CsCuTeO3 [#12] by r²SCAN → net magnetic moment 0.00 μB/atom
InS (indium monosulfide) [#140] by HSE06 → formation energy -0.51 eV/atom; vs expt.: InS (Pnnm): formation enthalpy = -138.1 kJ/mol (298.15 K)
Ba3Ca4Pt [#166], wavelength: 800, thickness: 10 by PBEsol, for the best-conducting or the mean polarisation → energy of the lowest plasmon for the best-conducting or the mean polarisation 6.60 eV
m-zirconia by vdW-DF3-opt2 → volume 11.8 Å³/atom; vs expt.: volume = 11.72 Å³/atom (diffraction)
Cs2Pt (cesium platinide) [#194] by r²SCAN → static dielectric constant 25.8
K3Cu3P2 [#166] by r²SCAN → calculated Kane energy of the transition across the least direct gap 0.07 eV
ordered Rb0.5K0.5Se [#189] by r2SCAN+rVV10 with independent particles and HSE06's gap, where absorption reaches 1 per μm (remark: by direct transitions alone, 2.15 eV above the indirect gap) → photon energy at which absorption reaches 1 per μm 4.00 eV
BaPtGeH [#156] by r²SCAN → largest atomic moment 0.06 μB, magnetisation 0.04 T, size of the spin polarisation at Fermi level 28 %, lead of parallel spins over the best other order 6 meV per magnetic atom
LiEr3SiS7 [P63] by r2SCAN+rVV10, for one domain at 0 K → size of the longitudinal piezoelectric coefficient d along c 77.7 pC/N
Hf2TaAuB4 [#187] by r²SCAN → formation energy -0.79 eV/atom
Sc2W2AlC2N [R-3m] by r²SCAN → spin polarisation of the current, negative for the minority spin 0.0 %, lowest plasma frequency of any direction 0.65 eV, highest plasma frequency of any direction 1.49 eV, resistivity times mean free path 55.9 10⁻¹⁶ Ω m², resistivity times mean free path, along the best axis 42.7 10⁻¹⁶ Ω m², resistivity times mean free path, along the worst axis 147.3 10⁻¹⁶ Ω m²
CaZr(BO3)2 [R-3] by HSE06 → calculated least direct gap 6.29 eV